Simulation summary

compound, symmetry, case, measured, theory, remark, result
Ba2ZrMoO6, Fm-3m, -, -, LDA, -, volume per atom 13.4 Å³/atom
rhombohedral ScAlO₃, "R32, no. 155", -1.5% isotropic strain within the (112̄0) plane, "unstrained ScAlO3 (Pnma): volume 9.30 Å³/atom (283 K, diffraction)", MACE-MPA-0+D3(BJ) (machine-learned potential), -, volume per atom 9.9 Å³/atom
rhombohedral YSc₂InN₄, "R3m, no. 160", -, -, PBE, -, effective mass of electrons 0.42 m_e
rhombohedral InGaAs₂, "R3m, no. 160", with the lattice vectors of InGaP₂, -, PET-MAD-S 1.6 (machine-learned potential), without LO-TO splitting, maximum zone-center phonon frequency (no LO-TO splitting) 283 cm^-1
CoAl2, P-3m1, -, -, PET-OMat-S (machine-learned potential), -, bulk elastic modulus 116 GPa
MgO, Fm-3m, -1.5% uniaxial strain along [111], -, PBE, -, effective mass of electrons 0.34 m_e
α-quartz SiO₂, "P3₁21, no. 152", -0.75% isotropic strain within the (0001) plane, unstrained SiO2 (P3221): volume 12.56 Å³/atom (diffraction), non-SCC DFTB (tight binding), -, volume per atom 12.1 Å³/atom
S, P3121, -, -, PBEsol, doubtful, lowest optical phonon frequency at Γ (imaginary shown as negative) 109.6 cm^-1
trigonal Fe₃Co₄Ni₂Si₃, "P3̄m1, no. 164", +2% isotropic strain within the (0001) plane, -, PBE, -, strain perpendicular to the (0001) plane -1.548 %
hexagonal MnB₂, "P6/mmm, no. 191", -1.2% isotropic strain within the (112̄0) plane, unstrained MnB2 (P6/mmm): volume 7.92 Å³/atom (diffraction), MACE-MPA-0 (machine-learned potential), not the ground state, volume per atom 7.0 Å³/atom
orthorhombic PbRuO₃Te, "Amm2, no. 38", -, -, PBEsol, -, density of states within about 0.2 eV of the Fermi energy 0.547 states/eV per atom; degree of spin polarisation around EF 1.87 %; maximum local spin moment 0.571 μ_B
hexagonal CuS₂, "P6₃/mmc, no. 194", -, -, LDA, doubtful: it includes the strain energy of another functional's geometry, total-energy difference E − E_Pa3̄ 291.4 meV/atom